Simulation summary

With DFT-PBEsol, we obtain for Ga4PBi2Sb [I-42m] (at 0.5 GPa) a volume of 27 Å³/atom.
With DFT-PBEsol, we obtain for CuCo2AlO4 [C2/m] (-0.75% biaxial strain in the (001) plane) a volume of 10 Å³/atom.
Calculations on MnCoS2 [R-3m] with PET-OMat-S (machine-learned potential) yield a volume of 15 Å³/atom.
With GFN1-xTB (tight binding), we obtain for AlB₄N₅ [#160] a volume of 7 Å³/atom.
Calculations on ordered Mg₀.₅Cd₀.₅Te [#115] with SevenNet-l3i5 (machine-learned potential) yield a volume of 35 Å³/atom.
With DFT-PBE, we obtain for WC-type niobium mononitride ((112̄0) biaxial strain, ε = -0.75%) a volume of 11 Å³/atom. Experimentally, unstrained NbN (P-6m2) has a volume of 10.44 Å³/atom (diffraction).
With DFT (LDA), we obtain for η-Hf₃N₂ ((0001) biaxial strain, ε = +2%) a volume of 14 Å³/atom.
With DFT (LDA), we obtain for ordered Zr₀.₅Ti₀.₅S₂ [#164] ((0001) biaxial strain, ε = +1.2%) a volume of 19 Å³/atom.
Calculations on ordered Cd₀.₅Zn₀.₅S [#156] with DFT-PBE yield a volume of 23 Å³/atom.
Calculations on ordered In₀.₄Al₀.₆As [#5] with PET-MAD-S 1.6 (machine-learned potential) yield a volume of 25 Å³/atom.
With DFT (r2SCAN), we obtain for Au₂Pb [#227] ((110) biaxial strain, ε = +1.2%) a volume of 22 Å³/atom. In the lab, unstrained Au2Pb (Fd-3m) shows a volume of 20.75 Å³/atom (diffraction).
With DFT-PBE, we obtain for MgZn₅O₆ [#156] a volume of 12 Å³/atom.
Calculations on LuNi₂Ga₂C [#139] with DFT-PBE yield a volume of 15 Å³/atom.
Calculations on β-quartz silicon dioxide ((112̄0) biaxial strain, ε = -1.5%) with PBE+D3(BJ) yield a volume of 14 Å³/atom. Measurements on unstrained SiO2 (P6222) find a volume of 13.23 Å³/atom (diffraction).
With DFT-PBE, we obtain for Lu₂ScAlO₆ [#123] a volume of 11 Å³/atom.
Calculations on MoReTe₄ [#187] (external pressure of 4 GPa) with DFT (LDA) yield a volume of 22 Å³/atom.